compound & space group & case & theory & remark & result & experiment \\
\hline
Cl$_{2}$Fe$_{2}$OS$_{2}$Sr$_{2}$ & I4/mmm, no. 139 & - & MACE-MPA-0 (machine-learned potential) & without LO-TO splitting & highest Γ-point phonon frequency 285 cm⁻¹ & - \\
InScAlN3 & C2/m & - & HSE06 & - & volume 10.7 Å³ per atom & - \\
AlPd$_{2}$Sn$_{3}$ & Pn$\bar{3}$m, no. 224 & - & MS2 & doubtful: it includes the strain energy of another functional's geometry & E$_{f}$ -0.48 eV atom⁻¹ & - \\
GaGeKS$_{4}$ & I$\bar{4}$, no. 82 & - & HISS & - & volume 25.8 Å³ per atom & - \\
LaS$_{2}$Y & R$\bar{3}$m, no. 166 & - & HSE06 & - & E$_{f}$ -2.29 eV atom⁻¹ & - \\
VS2 & Pa-3 & on the lattice of MnS2 & LDA & - & net magnetic moment μ 0.86 μ_B/atom & - \\
Ge$_{2}$Si & P3m1, no. 156 & -2.25% biaxial strain in the (0001) plane, other dimensions held & HSEsol & - & calculated band gap E$_{g}$ 0.84 eV & - \\
SrLa2SnO6 & R-3 & -4.5% uniaxial strain along [11-20] & DD-RSH-CAM & - & calculated band gap E$_{g}$ 6.73 eV & - \\
H$_{6}$InNaRu & P312, no. 149 & - & HSE06 & - & lowest zone-center optical phonon frequency (negative if imaginary) 106.3 cm⁻¹ & - \\
TiIr & Cmmm & - & rMS-RPBEl & - & average DOS within approximately ±0.4 eV of the Fermi level 0.672 states/eV per atom & - \\
Al$_{3}$AsIn$_{3}$P$_{5}$ & Cm, no. 8 & on the lattice of In3Al3P5Sb & HSE06 & - & average nearest-neighbor distance 2.455 Å; average As-site bond length (4 nearest neighbors) 2.533 Å & - \\
HfPd$_{2}$ & I4/mmm, no. 139 & - & WC & - & volume 16.5 Å³ per atom & - \\
tin niobate (SnNb$_{2}$O$_{6}$) & C2/c, no. 15 & - & r2SCAN & - & E$_{f}$ -2.59 eV atom⁻¹ & - \\
GeSi3 & Cmcm & - & PBEsol & - & transverse elastic wave velocity in the polycrystal 4.338 km/s; Debye temperature from elastic constants 521.1 K & - \\
L21 Co$_{2}$ScSn & - & +3% biaxial strain in the (001) plane, other dimensions held & r2SCAN & - & average DOS within approximately ±0.2 eV of the Fermi level 0.755 states/eV per atom; average band velocity magnitude at E$_{F}$ 2.890 10⁵ m/s; DOS spin polarization near E$_{F}$ -31.18 %; largest local spin magnetic moment μ$_{spin}$ 1.044 μB; energy relative to the unstrained structure 24.46 meV per atom; average of the two in-plane principal stresses (tension taken as positive) 7.859 GPa & unstrained Co2ScSn (Fm-3m): ordered moment 0.55 μB (for Co, magnetization at 5 K) \\
CaMnSn & P4/nmm, no. 129 & - & PBEsol & not the ground state & average DOS within approximately ±0.2 eV of the Fermi level 0.789 states/eV per atom; DOS spin polarization near E$_{F}$ -19.16 %; largest local spin magnetic moment μ$_{spin}$ 3.515 μB & - \\
BiLuO$_{8}$V$_{2}$ & I$\bar{4}$, no. 82 & - & r²SCAN-L & - & volume 12.1 Å³ per atom & - \\
CsH$_{2}$PtRb & R3m, no. 160 & - & WC & - & volume 28.7 Å³ per atom & - \\
Ba4Mn4Sn3Ge & I4mm & - & MACE-MPA-0 (machine-learned potential) & not the ground state & c$_{44}$ 16.18 GPa; ν$_{H}$ 0.247; polycrystalline longitudinal sound velocity 3.246 km/s; transverse elastic wave velocity in the polycrystal 1.883 km/s; Debye temperature from elastic constants 200.7 K & - \\
Na2InGaSe4 & I-42m & - & TPSSh & - & calculated band gap E$_{g}$ 1.62 eV & - \\
rocksalt zirconium(III) nitride & - & +2.25% shear strain between [001] and [110] & PBEsol & without LO-TO splitting & highest Γ-point phonon frequency 502 cm⁻¹ & - \\
CsI$_{4}$Li$_{2}$Rb & Imm2, no. 44 & -2% biaxial strain in the (100) plane & r2SCAN & - & length of lattice vector a 4.789 Å; b-axis lattice constant 8.117 Å; c 16.74 Å; D$_{calc}$ 3.777 g cm⁻³; average nearest-neighbor distance 2.999 Å; minimum first-shell coordination distance d$_{min}$ of Cs 3.779 Å & - \\
AgBrCl$_{3}$Ga & P1, no. 1 & - & PBEsol & - & isotropic shear modulus μ (Hill approximation) 2.97 GPa; VRH Young's modulus 7.58 GPa; ν$_{H}$ 0.278; polycrystalline longitudinal sound velocity 1.683 km/s; transverse elastic wave velocity in the polycrystal 0.933 km/s & - \\
Cs$_{2}$K$_{2}$SSe & R3m, no. 160 & - & r²SCAN+D4 & - & calculated band gap E$_{g}$ 2.26 eV & - \\